| Compound | Space group | System | Method | Remark | Result | lab value |
|---|---|---|---|---|---|---|
| tetragonal In2BSb3 | I-4m2 | - | GGA-PBEsol | - | B0 54 GPa | - |
| CaTiO3 | Pm-3m | on the lattice of SrTiO3 | PBEsol0 | - | calculated VBM–CBM gap 3.9 eV | unstrained CaTiO3 (Pnma): band gap 3.6 eV (approximate) |
| monoclinic YGa2AlN4 | P2/m | - | r2SCAN+rVV10 | - | B0 189 GPa | - |
| orthorhombic ordered Hf0.5Ti0.5Si | Cmmm | - | GGA-PBE | - | a-axis length 3.779 Å; length of lattice vector b 4.526 Å; lattice parameter c 7.585 Å; density 7.233 g/cm^3; average nearest-neighbor distance 2.643 Å | - |
| Sr2TiNbO6 | P4/mmm | - | GGA-PBEsol | - | average volume per atom 12 Å³ per atom | - |
| SnAs | Fm-3m | on the lattice of SnSb | WC | - | calculated VBM–CBM gap 0.0 eV | - |
| monoclinic IrCuAs2I2 | P21/c | at a pressure of 2 GPa | DFT-LDA | - | average DOS within approximately ±0.4 eV of the Fermi level 0.475 states/eV per atom | - |
| Ge4S2SeTe | Pm | +2% biaxial strain in the (001) plane | GW (G0W0 from PBE) | - | calculated VBM–CBM gap 1.1 eV | - |
| hexagonal Ca5ZnO6 | P-6m2 | - | GGA-PBE | - | directionally averaged hole effective mass (harmonic mean) 3.759 mₑ | - |
| tetragonal ordered CsBr0.5I0.5 | P4/mmm | - | GGA-PBE | - | CBM effective mass 0.38 mₑ | - |
| orthorhombic Mg2CdO3 | Immm | (001) plane strained biaxially by -1.5% | optB88-vdW | - | average volume per atom 11 Å³ per atom | - |
| monoclinic ordered In0.5Al1.5O3 | Cm | (100) plane strained biaxially by -1.5% | GGA-PBEsol | - | calculated VBM–CBM gap 3.3 eV | - |
| MnZn | Pm-3m | +2% biaxial strain in the (110) plane, other dimensions held | GGA-PBEsol | doubtful | spin polarization ratio near the Fermi energy -21.78 % | - |
| B4 MgO | - | lattice fixed to that of ZnO | DFT-LDA | - | second-order elastic constant C13 95.46 GPa; second-order elastic constant C33 194.8 GPa; second-order elastic constant C44 49.84 GPa; νH 0.335; polycrystalline longitudinal sound velocity 8.382 km/s; S-wave velocity of the polycrystalline material 4.179 km/s | unstrained MgO (Fm-3m): Poisson's ratio 0.18 (298 K), transverse speed of sound 6.03 km/s (295 K, Voigt-Reuss-Hill average of measured elastic constants); unstrained MgO (rock salt, Fm-3m): longitudinal speed of sound 9.67 km/s (300 K, Hill average of single-crystal constants, ultrasonic pulse) |
| PdPtSn8 | C222 | +3% uniaxial strain along [100] | GGA-PBEsol | - | average volume per atom 24 Å³ per atom | - |
| trigonal Ga2AlBN4 | P3m1 | at a pressure of 4 GPa | GGA-PBE | - | calculated VBM–CBM gap 3.2 eV | - |
| orthorhombic CoFe | Pmm2 | - | MEAM (force field) | - | average volume per atom 11 Å³ per atom | CoFe (Pm-3m): volume 11.66 Å³/atom (diffraction) |
| tetragonal NaMgAs | P4/nmm | ε_[001] = +1.5%, uniaxial | HSE06@PBE | - | calculated VBM–CBM gap 1.6 eV | - |
| tetragonal ordered InP0.5Sb0.5 | P-4m2 | - | PET-OMAD-S (machine-learned potential) | - | B0 61 GPa | - |
| Pb2ZrTiO6 | R3m | - | DFT-LDA | - | CBM effective mass 1.31 mₑ | - |
| cubic RuCo2 | Fm-3m | - | GGA-PBE | - | formation enthalpy 0.8 eV/atom | - |
| CuBiO2 | Immm | - | LAK | - | CBM effective mass 0.42 mₑ | - |
| tetragonal TiWRu2 | P4/mmm | - | GGA-PBEsol | - | average DOS within approximately ±0.2 eV of the Fermi level 0.715 states/eV per atom; Fermi velocity averaged over the Fermi surface 4.513 10⁵ m/s; isotropic shear modulus μ (Hill approximation) 113.0 GPa; E_Hill 298.7 GPa; second-order elastic constant C11 473.2 GPa; second-order elastic constant C12 143.0 GPa | - |
| Al3GaP4 | Cm | +1.2% uniaxial strain along [010] | GFN1-xTB (tight binding) | - | average volume per atom 22 Å³ per atom | - |